At the HSE06 level, LaSiCN (I212121) shows a calculated bandgap energy of 1.29 eV.
According to r2SCAN, Ni8Zn3Si13 (F-43m) has a B_0 of 165 GPa.
According to GW (G0W0 from r²SCAN), Mg5Cd3GaSe9 (P1) (start: r²SCAN) has a calculated bandgap energy of 1.49 eV.
At the HSE06+D3 level, As23Se2S24Br23 (P1) (no spin) shows an atomic volume of 24.3 Å³ per atom.
At the r²SCANh level, CuVO4 (C2/c) shows a calculated bandgap energy of 1.89 eV.
According to r2SCAN, Sr8NiFe6RhO24 (P4/mmm) has a magnetic moment per atom of 0.63 μB/atom.
According to r2SCAN, Sr2BiSbO6 (P2_1/c) has an atomic volume of 14.7 Å³ per atom.
At the r2SCAN level, Sc2Ga4O9 (P-3c1) shows an atomic volume of 10.6 Å³ per atom.
At the r2SCAN level, YMgAu2Sn2 (P-4m2) shows a ρ of 8.63 g/cm³, a decomposition energy (negative if stable) of 40 meV/atom, a crystal binding energy relative to isolated atoms of 3.85 eV atom⁻¹ and a density of states at the Fermi energy of 0.34 per eV per atom.
At the r2SCAN level, the (001) LaScSb surface (I4/mmm) shows an E_surf of 0.65 J/m^2.
At the r²SCAN+rVV10 level, Ag2CdSnS4 (Pm) shows a ρ of 4.90 g/cm³, a decomposition energy (negative if stable) of 74 meV/atom and a crystal binding energy relative to isolated atoms of 3.30 eV atom⁻¹. Experimentally, Ag2CdSnS4 (orthorhombic, Cmc21) has a density of 4.9521 g/cm³ (X-ray density).
According to r2SCAN, Co2Si3P (Pn-3m) has an E_form of -0.36 eV atom⁻¹.
At the r²SCAN+rVV10 level, YAgTe2 (P-3m1) shows a magnetic moment per atom of 0.00 μB/atom.
At the HSE06 level, ordered Mg0.5Zn0.5O (P2/m) shows a calculated lowest direct bandgap of 3.67 eV. In experiments on Mg0.5Zn0.5O (alloy, P63mc), the band gap is 4.5 eV (film).
At the HSE06 level, VAlGe (Fdd2) shows a calculated bandgap energy of 0.00 eV.
According to r2SCAN, Ti2FeNi (Fm-3m) has an E_form of -0.27 eV atom⁻¹. As measured, Ti2FeNi (alloy, Pm-3m) has a formation enthalpy of -136.8 kJ/mol (300 K, solution calorimetry in liquid Al).
According to r2SCAN, K2PdTe2 (Immm) has a clamped-ion permittivity ε_∞ computed with the r2SCAN functional of 7.03.
At the r2SCAN level, CaIrIn4 (Pmma) shows a magnetic moment per atom of 0.00 μB/atom.
At the r2SCAN level, La2Hf3NTe2 (I4/mmm) shows a magnetic moment per atom of 0.00 μB/atom.
According to r²SCAN+rVV10, Cs12Ag5BiCuV5Te24 (P1) has an atomic volume of 39.0 Å³ per atom.
According to r2SCAN, the (110) surface of Cr2Al (I4/mmm) has a workfunction of 4.79 eV.
According to r2SCAN, Ca2CuRuO6 (P21/c) has an E_form of -1.90 eV atom⁻¹.
According to r2SCAN, fcc La has a modulus of rigidity of 11 GPa and an E of 28 GPa. Measurements on La (P63/mmc) find a shear modulus of 15 GPa (298 K) and a Young's modulus of 38.4 GPa (low reliability).
According to r2SCAN, Li3Mg2Be2Al3S10 (P21) has a B_0 of 59 GPa.